Calculated properties

| Crystal | Symmetry | System | Theory | Remark | Formation energy per atom [eV/atom] | measured |
|---|---|---|---|---|---|---|
| Ge5Si | P3m1, no. 156 | - | PET-OMat-S (machine-learned potential) | - | 0.01 | - |
| ordered GeS0.75Se1.25 | C2, no. 5 | - | MACE-MPA-0 (machine-learned potential) | - | -0.28 | - |
| ordered Zr0.25Ti0.75PdSn | P-43m, no. 215 | - | MACE-MPA-0 (machine-learned potential) | - | -0.60 | - |
| Ba6HfTiO10 | I-42m | - | LDA | doubtful: it includes the strain energy of another functional's geometry | -3.13 | - |
| orthorhombic tungsten(IV) telluride | - | 2D slab, layer number N = 1 | MACE-MPA-0 (machine-learned potential) | doubtful: it includes the strain energy of another functional's geometry | -0.13 | - |
| ordered Ca0.5Ba0.5ZrO3 | Amm2, no. 38 | - | r2SCAN | doubtful | -3.58 | - |
| Sr2HfSnO6 | Pmna | - | PBEsol | - | -2.93 | - |
| GeSb2Se2Te2 | R3m | - | SevenNet-l3i5 (machine-learned potential) | doubtful: it includes the strain energy of another functional's geometry | -0.19 | - |
| SnSiO4 | Cmmm | - | MACE-MPA-0 (machine-learned potential) | - | -2.18 | - |
| CdHg2Te3 | Imm2, no. 44 | - | PBE | doubtful: it includes the strain energy of another functional's geometry | -0.23 | - |
| Ga3NAs2 | Cm, no. 8 | - | LDA | - | -0.30 | - |
| SnO | Pmn21 | - | SCAN | doubtful: it includes the strain energy of another functional's geometry | -1.32 | SnO (P4/nmm): formation enthalpy = -285.8 kJ/mol (298 K) |
| CuInTe2 | I-42d | - | LDA | - | -0.14 | formation enthalpy = -107.1 kJ/mol |
| GaAl2N3 | Cm, no. 8 | - | r2SCAN | doubtful: it includes the strain energy of another functional's geometry | -1.35 | - |
| frohbergite (iron ditelluride) | - | - | PBE | - | -0.17 | formation enthalpy = -17.3 kcal/mol (ε, 298 K) |
| tetragonal WSi2 | I4/mmm | - | PW91 | - | -0.29 | formation enthalpy = -22 kcal/mol (C11 tetragonal) |
| Ba3Ta2O8 | R-3m, no. 166 | - | PBE | - | -3.09 | - |
| ordered Hf0.5Zr0.5GeO4 | I-4m2, no. 119 | - | SCAN | - | -2.84 | - |
| PtMo3Te4Se4 | Pm, no. 6 | - | PBE | doubtful: it includes the strain energy of another functional's geometry | -0.29 | - |
| SnGe2SeTe2 | P3m1, no. 156 | - | rSCAN | doubtful: it includes the strain energy of another functional's geometry | -0.12 | - |
| Sr2CN2Cl2 | C2/m | - | MACE-MPA-0 (machine-learned potential) | - | -1.70 | - |
| SnPbGe2 | Pmn2_1, no. 31 | - | SevenNet-l3i5 (machine-learned potential) | - | 0.11 | - |
| Mg3Ag | Immm, no. 71 | - | MACE-MPA-0 (machine-learned potential) | - | -0.11 | - |
| beta-molybdenum(IV) telluride | - | - | LDA | doubtful: it includes the strain energy of another functional's geometry | -0.27 | formation enthalpy = -84 kJ/mol (powder, 298.15 K, quoted from O'Hare and Hope) |
| γ-TiCu | P4/nmm, no. 129 | - | PBEsol | - | -0.15 | formation enthalpy = -19.2 kJ/mol (powder, high-temperature calorimetry) |
| ordered Sn0.5Ge0.5Bi2Te4 | Cm, no. 8 | 2D slab, layer number N = 1 | PBE+D3(BJ) | - | -0.14 | - |
| rutile-type iridium(IV) oxide | - | - | PBEsol | - | -0.88 | formation enthalpy = -243 kJ/mol (298 K, Barin thermochemical tables) |
| TiNiSi4 | R-3m, no. 166 | - | PET-OMat-S (machine-learned potential) | - | -0.34 | - |
| Ru2Pt2NiAl5 | P4mm, no. 99 | - | r2SCAN | doubtful: it includes the strain energy of another functional's geometry | -0.85 | - |
| TiVC2 | P4/mmm, no. 123 | - | r2SCAN | - | -0.80 | - |
| Mo2CoPtSi8 | P2/m, no. 10 | - | PBE | - | -0.19 | - |
| SnSi2C3 | Imm2, no. 44 | - | PET-MAD-S 1.6 (machine-learned potential) | - | 0.08 | - |